DFT results

filled skutterudite LaOs$_{4}$As$_{12}$ (under uniaxial strain of -2.4% in the [111] direction) was studied in GGA-PBEsol, where its cell volume per atom equals 18.1 Å3/atom.

Within r²SCAN, Sr$_{3}$MoO$_{6}$ in C2/m is found to have a cell volume per atom of 14.9 Å3/atom.

CaYB$_{2}$S$_{6}$ in R$\bar{3}$ (P = 1 GPa) was studied in GGA-PBEsol, where its cell volume per atom equals 21.8 Å3/atom.

Within r2SCAN+D3(BJ), Cu$_{4}$HfZrSe$_{6}$ in Pm (under uniaxial strain of -0.8% in the [010] direction) is found to have a cell volume per atom of 21.2 Å3/atom.

Within r²SCAN, VMo$_{2}$Si$_{3}$C$_{6}$ in P3m1 (under uniaxial strain of +2% in the [1$\bar{1}$00] direction) is found to have a cell volume per atom of 11.4 Å3/atom.

Within MACE-MPA-0 (machine-learned potential), LuCuO$_{2}$ in R$\bar{3}$m is found to have a cell volume per atom of 14.7 Å3/atom.

InGa6As5P2 in Imm2 was studied in GGA-PBEsol, where its cell volume per atom equals 22.6 Å3/atom.

Within rev-vdW-DF2, Pb$_{2}$SnS$_{3}$ in Amm2 (under uniaxial strain of -0.5% in the [001] direction) is found to have a cell volume per atom of 25.2 Å3/atom.

BaSr$_{2}$Ca$_{3}$O$_{6}$ in C2 was studied in r²SCAN, where its cell volume per atom equals 19.1 Å3/atom.

Within PET-MAD-S 1.6 (machine-learned potential), Ga$_{3}$Al$_{2}$As$_{5}$ in I$\bar{4}$m2 (under uniaxial strain of +1.5% in the [100] direction) is found to have a cell volume per atom of 23.0 Å3/atom.

Hf$_{2}$ZrVO$_{8}$ in Pmm2 was studied in MACE-MPA-0 (machine-learned potential), where its cell volume per atom equals 20.2 Å3/atom.

AlB2-type CrB2 in P6/mmm (+1.5% biaxial strain in the (0001) plane) was studied in GGA-PBEsol, where its cell volume per atom equals 7.4 Å3/atom. Measurements on unstrained CrB2 (P6/mmm) find a volume of 7.82 Å³/atom (diffraction).